First-principles data

| Formula | Space group | experiment | Functional | Result |
|---|---|---|---|---|
| Rb<sub>2</sub>CaH<sub>4</sub> | I4/mmm, no. 139 | - | r²SCAN+rVV10 | calculated band gap E<sub>g</sub> 3.72 eV |
| IrPtBeB<sub>2</sub> | P4/nmm, no. 129 | - | r2SCAN meta-GGA | mean atomic volume 10.3 A^3/atom |
| LiCo<sub>3</sub>O<sub>4</sub> | C2/m, no. 12 | - | r²SCAN+U | mass density 5.61 g/cm^3; energy above the convex hull of competing phases 90 meV/atom |
| CaIrO3-type Al<sub>2</sub>O<sub>3</sub> | Cmcm, no. 63 | Al2O3 (R-3c): band gap 8.8 eV | HSE06 hybrid DFT | calculated band gap E<sub>g</sub> 6.57 eV |